GGA-PBEsol gives AlAg2Ru2As (P4mm) a N(E) within ~0.2 eV of EF of 0.918 states/eV per atom.

GGA-PBE gives Ti4Zr5HfSi6 (Amm2) (+1% equibiaxial strain in (001)) a largest Si–ligand distance in the first coordination shell of 3.137 Å and a strain along the (001) plane normal of -0.537 %.

r²SCAN predicts that Al2LuYO6 (P-3m1) has a calculated smallest direct gap of 4.632 eV.

GGA-PBEsol gives WCoNi2 (Pmmm) (remark: not the ground state) a N(E) within ~0.4 eV of EF of 1.186 states/eV per atom and a largest single-site spin moment (m_max) of 0.765 Bohr magnetons.

GGA-PBEsol gives AlSb (F-43m) a conduction-band effective mass of 0.32 m_e. Experimentally, AlSb (F-43m) has an electron mass of 0.3 m_e (optical).

r²SCAN gives cubic Rb3Bi (Fm-3m) (+0.75% uniaxial strain along [111]) a lattice constant a of 9.018 Å, a ρ_calc of 4.215 g/cm³, a mean nearest-neighbour (NN) spacing of 3.897 Å, a shortest Bi–neighbor distance in the first coordination shell of 3.897 Å, a largest Bi–ligand distance in the first coordination shell of 3.929 Å and an average transverse strain of -0.083 %. When unstrained Rb3Bi (Fm-3m) is measured, a = 8.98 Å (powder, X-ray diffraction). When unstrained Rb3Bi (cubic, Fm-3m) is measured, the density is 4.27 g/cm³ (X-ray density).

MACE-MPA-0 (machine-learned potential) gives Na2NiAs2 (Cmcm) an incompressibility of 29 GPa.

DFT-LDA predicts that rhombohedral molybdenum(IV) sulfide (remark: without LO-TO splitting) has a top zone-centre optical mode of 471 cm-1. Experimentally, MoS2 (P63/mmc) has a highest zone-centre phonon of 470 cm⁻¹ (300 K, infrared reflectivity).

GGA-PBEsol gives Zn3S2Se (P3m1) (+4.5% equibiaxial strain in (0001)) a mean atomic volume of 21.5 Å³/atom.

PET-OMat-S (machine-learned potential) predicts that rocksalt titanium(II) oxide has a mean atomic volume of 9.8 Å³/atom. Experiment gives it a volume of 9.11 Å³/atom (diffraction).

r²SCAN predicts that In2TeSe (Cm) (Cm order with 48% unlike pairs) has a calculated electronic band gap of 0.58 eV.

DFT-LDA predicts that IrMn (P4/mmm) (+3% uniaxial strain along [110]) has a N(E) within ~0.2 eV of EF of 1.182 states/eV per atom, an average vF of 4.376 10⁵ m/s, a spin polarisation of the electronic states near the Fermi level of 1.73 % and a uniaxial stress (+ tensile, − compressive) of 11.89 GPa.